In experiments on YPtSb (F-43m), the band gap is 0.16 eV (high-temperature resistivity). When half-Heusler yttrium platinum antimonide is calculated with rSCAN, the calculated minimum direct band gap is 0.450 eV.
Measurements on In0.5Ga0.5N (alloy, wurtzite, P63mc) find a band gap of 1.75 eV (film, 295 K, optical absorption). We ran hybrid DFT (HSE06) on ordered In$_{0.5}$Ga$_{0.5}$N in R3m, No. 160 (uniaxial ε_[0001] = +1%, ε$_{⊥}$ = 0) and found that its calculated minimum direct band gap is 1.230 eV.
We ran DFT (r2SCAN) on CdPbSe$_{2}$ in R$\bar{3}$m, No. 166 and found that its calculated minimum direct band gap is 1.105 eV.
We ran PBEsol+D3(BJ) on ordered CdSe$_{0.5}$Te$_{0.5}$ in P$\bar{4}$m2, No. 115 and found that its calculated minimum direct band gap is 0.639 eV.